orthorhombic HgCd₃S₄ [Amm2] was studied in r2SCAN meta-GGA, where its computed min. direct gap equals 0.969 eV.

Within GW (G0W0@HSE06), orthorhombic N [Cmcm] (under 3 GPa) is found to have a computed min. direct gap of 12.95 eV. When N2 (Pa-3) is measured, the optical gap is 8.5 eV (film, 6 K, VUV absorption).

rhombohedral Sc₄Si₃GeO₁₄ [R3̄m] was studied in B1WC, where its computed min. direct gap equals 5.394 eV and its median photon energy hν for optical transitions equals 10.98 eV.

Within HSE06+D3, trigonal Zr₅SSe₉ [P3m1] ((0001) in-plane biaxial strain of -3%, no out-of-plane cell relaxation) is found to have a computed min. direct gap of 1.538 eV and an average in-plane stress (tensile positive) of -4.722 GPa.

Within TASK, monoclinic AuSb₃O₆ [P2/m] (under 15 GPa) is found to have a computed min. direct gap of 1.072 eV.

tetragonal ZnCu₂O₄ [I4₁/a] ((001) in-plane biaxial strain of +2.4%, no out-of-plane cell relaxation) was studied in DFT-LDA, where its computed min. direct gap equals 0.511 eV.

Within HSE06 hybrid DFT, ZnSnGePAs [P1] is found to have a computed min. direct gap of 0.648 eV.

rhombohedral PbLa₂CaO₆ [R3̄] (keeping the CaLa₂GeO₆ lattice) was studied in N12, where its computed min. direct gap equals 4.051 eV.

Within HSE06 hybrid DFT, hexagonal In₂BiScO₆ [P6̄m2] is found to have a computed min. direct gap of 3.359 eV.

Within rVV10, C10H20MgO12 [P-1] (at 1 GPa) is found to have a computed min. direct gap of 2.959 eV.

orthorhombic Zr₃HfBa₆O₁₄ [Amm2] was studied in r2SCAN-L, where its computed min. direct gap equals 3.438 eV.

Within HSEsol, triclinic C₈H₇BrO₂Ru [P1̄] (under 6 GPa) is found to have a computed min. direct gap of 3.584 eV.